DFT-PBEsol predicts that HfZrSi2O8 (I-4) has an energy of formation of -3.24 eV per atom.

DFT-PBEsol gives ZnAl2 (I4/mmm) (at 4 gigapascals) a lattice constant a of 2.758 Å, a lattice constant c of 11.77 Å, a density of 4.427 g/cm³, a mean distance to the nearest neighbour of 2.732 Å and a mean distance from the Zn site to its 12 nearest neighbours of 2.741 Å.

PET-OMat-S (machine-learned potential) predicts that Cr4GaSiC2 (P-6m2) has an elastic constant C44 of 123.2 GPa, a Poisson's ratio (Hill average) of 0.256, a longitudinal speed of sound in a polycrystal of 7.193 km/s, a transverse speed of sound in a polycrystal of 4.121 km/s and an elastic Debye temperature of 615.1 K.

rigid-ion Morse (force field) gives TiGeO4 (Pmn2_1) a volume of 9.9 Å³ per atom.

DFT-PBEsol gives Al4HfZrC5 (R3m) (+1.5% biaxial (0001) strain at constant perpendicular cell length) a density of states within about 0.4 eV of the Fermi level of 0.167 states/eV per atom, an energy relative to the unstrained cell of 8.196 meV/atom and a mean in-plane stress, positive in tension of 7.240 GPa.

hybrid DFT (HSE06) predicts that a sheet of YCl3 has a theoretical smallest direct gap of 6.459 eV.

B3LYP predicts that La2YLuO6 (Pm) has a theoretical smallest direct gap of 5.763 eV.

DFT-PBEsol gives GaAlNAs (P3m1) (keeping the GaAlNP lattice) a mean distance to the nearest neighbour of 2.047 Å and a mean distance from the As site to its 4 nearest neighbours of 2.314 Å.

PET-MAD-S 1.6+D3(BJ) (machine-learned potential) gives cinnabar-type mercury(II) selenide ((0001) biaxial strain, ε = +0.75%) an energy relative to the unstrained cell of 0.317 meV/atom and a mean in-plane stress, positive in tension of 0.245 GPa.

DFT-PBEsol gives ScGa2AlN4 (P-42m) (at 12 gigapascals) (remark: without LO-TO splitting) a top optical phonon of 736 cm⁻¹.

DFT-PBEsol predicts that Cd2Na (P6_3/mmc) (at 6 gigapascals) has a volume of 19.7 Å³ per atom.

revPBE predicts that PbSi3Ge4 (P3m1) has a density of states within about 0.4 eV of the Fermi level of 0.143 states/eV per atom.

GFN1-xTB (tight binding) gives Zr2Pt3S2Se8 (P-3m1) (+2.4% uniaxial strain along [11-20]) (remark: doubtful: it relaxed to a cell whose proportions differ from the given one's by over 8%) a density of states within about 0.4 eV of the Fermi level of 0.608 states/eV per atom, an energy relative to the unstrained cell of 1.183 meV/atom and a uniaxial stress, positive in tension of 1.598 GPa.

DFT-PBE predicts that CuCo2AlO4 (C2/m) ((001) biaxial strain, ε = +1.5%) has a volume of 10.5 Å³ per atom.

DFT-PBEsol predicts that PdNiSi2 (P2_1/m) ((001) biaxial strain, ε = -1.5%) has a lattice constant a of 7.779 Å, a lattice constant b of 3.350 Å, a lattice constant c of 8.020 Å, a density of 7.057 g/cm³, a mean distance to the nearest neighbour of 2.313 Å and a shortest distance from Si to its first shell of neighbours of 2.271 Å.

DFT-PBE predicts that FeCo7 (Cmm2) (+2% uniaxial strain along [010], other dimensions held) has a density of states within about 0.2 eV of the Fermi level of 0.918 states/eV per atom, a spin polarisation near the Fermi level of -67.84 %, a largest spin moment on one atom of 2.589 μB, an energy relative to the unstrained cell of 4.884 meV/atom and a uniaxial stress, positive in tension of 7.068 GPa.

HSE06@PBE gives ordered Hf0.5Zr0.5Cl4 (P2) ((100) biaxial strain, ε = +2%) a theoretical band gap of 5.24 eV.

DFT-PBE predicts that HfGeO4 (hafnium germanate) (P-4m2) has an energy of formation of -2.35 eV per atom.

RPBE predicts that an atomically thin sheet of MoVS4 has a work function of 5.38 eV.

GFN1-xTB (tight binding) predicts that ordered Si0.5Ge0.5 (P-6m2) (+1% axial strain in the [11-20] direction) (remark: without LO-TO splitting) has a top optical phonon of 378 cm⁻¹. Experimentally, Si0.5Ge0.5 (diamond-type random alloy, Fd-3m) has a highest zone-centre phonon of 490 cm⁻¹ (film, 300 K, Raman scattering).

DFT-PBE predicts that LuScAl2O6 (R3) (remark: doubtful) has a hole mass (harmonic mean over directions) of 0.998 m_e.

r²SCAN+rVV10 gives Se (elemental selenium) (C2/m) a volume of 22.5 Å³ per atom. In experiments on Se (P21/c), the volume is 30.13 Å³/atom (diffraction).

DFT-PBE gives PtNi3 (Pmmm) a density of states within about 0.2 eV of the Fermi level of 1.533 states/eV per atom, a spin polarisation near the Fermi level of -69.06 % and a largest spin moment on one atom of 0.677 μB.

DFT-PBEsol gives rutile tungsten(IV) oxide (P4_2/mnm) an energy of formation of -1.96 eV per atom. As measured, WO2 (P21/c) has a formation enthalpy of -589.6 kJ/mol, or -2.037 eV/atom (298 K, Kubaschewski thermochemical tables).

DFT-PBEsol predicts that HfTaN2 (C2) has an energy of formation of -1.54 eV per atom.

MACE-MPA-0 (machine-learned potential) gives CsYHf2O6 (P4/mmm) a shear modulus (Hill average) of 80.99 GPa, a Young's modulus (Hill average) of 208.9 GPa, an elastic constant C11 of 279.8 GPa, an elastic constant C12 of 102.7 GPa, an elastic constant C13 of 95.17 GPa and an elastic constant C33 of 348.9 GPa.

PET-MAD-S 1.6 (machine-learned potential) gives PtHg3Se3Te (P4/mmm) a lowest optical phonon at the zone centre (negative if imaginary) of -85.44 cm⁻¹.

DFT-PBE gives Ni (nickel) (Fm-3m) (ferromagnetic) a volume of 10.9 Å³ per atom. Experiment gives Ni (Fm-3m) a volume of 10.94 Å³/atom (293 K, diffraction).

PW91 predicts that an atomically thin sheet of SnSe (stannous selenide) has a theoretical band gap of 0.79 eV.

DFT-PBEsol gives pyrochlore silver tantalate ((110) biaxial strain, ε = +1.2%) a theoretical smallest direct gap of 1.375 eV.

DFT-PBEsol predicts that WMo (Pmmm) (-4.5% biaxial strain in the (100) plane, other dimensions held) has a mean distance to the nearest neighbour of 2.639 Å, a shortest distance from W to its first shell of neighbours of 2.638 Å and a longest distance from W to its first shell of neighbours of 2.646 Å.

DFT-PBEsol gives SnO2 (P3221) an energy of formation of -1.35 eV per atom. Experimentally, SnO2 (tetragonal, P42/mnm) has a formation enthalpy of -577.63 kJ/mol, or -1.9956 eV/atom (298 K).